{"formula": "hexagonal C1 Ge1 Sn2", "sg": "P-6m2", "xc": "PET-OMAD-S (machine-learned potential)", "cell volume per atom [Å3/atom]": 22}
{"formula": "hexagonal H1 Ho1 S1", "sg": "P-6m2", "xc": "GGA-PBEsol", "cell volume per atom [Å3/atom]": 14}
{"formula": "hexagonal intermetallic Zr2FeIn3", "sg": "P63/mmc", "xc": "r²SCAN", "remark": "not the ground state; doubtful", "cell volume per atom [Å3/atom]": 20}
{"formula": "tetragonal calcium rhodium cobalt phosphide CaRhCoP2", "sg": "I-4m2", "xc": "PET-OMat-S (machine-learned potential)", "cell volume per atom [Å3/atom]": 15}
{"formula": "tetragonal ordered Mg0.25Cd0.75O", "sg": "P-4m2", "xc": "HSE", "cell volume per atom [Å3/atom]": 15}
{"formula": "tetragonal ordered RhIn0.25Al0.75", "sg": "P4/mmm", "xc": "PET-OMAD-S (machine-learned potential)", "cell volume per atom [Å3/atom]": 14}
{"formula": "orthorhombic tin cadmium oxide Sn3CdO4", "sg": "Amm2", "xc": "DFT-LDA", "cell volume per atom [Å3/atom]": 16}
{"formula": "tetragonal BiO2 (bismuth dioxide)", "sg": "P42/mnm", "case": "initial structure: rutile", "measured": "BiO2 (P21/m): volume 23.80 Å³/atom (298 K, diffraction)", "xc": "optB88-vdW", "cell volume per atom [Å3/atom]": 16}
{"formula": "Co3Al2Si", "sg": "P4/mmm", "case": "spins alternating (110) planes", "xc": "r²SCAN", "cell volume per atom [Å3/atom]": 11}
{"formula": "tetragonal Bi3 I1 O4", "sg": "P4/mmm", "xc": "GGA-PBEsol", "cell volume per atom [Å3/atom]": 19}
{"formula": "Pb6ZnSTe6", "sg": "R3m", "xc": "PET-OMAD-S (machine-learned potential)", "cell volume per atom [Å3/atom]": 31}
{"formula": "tetragonal intermetallic Pd4CuNiIn6", "sg": "I4/mmm", "xc": "GGA-PBEsol", "cell volume per atom [Å3/atom]": 17}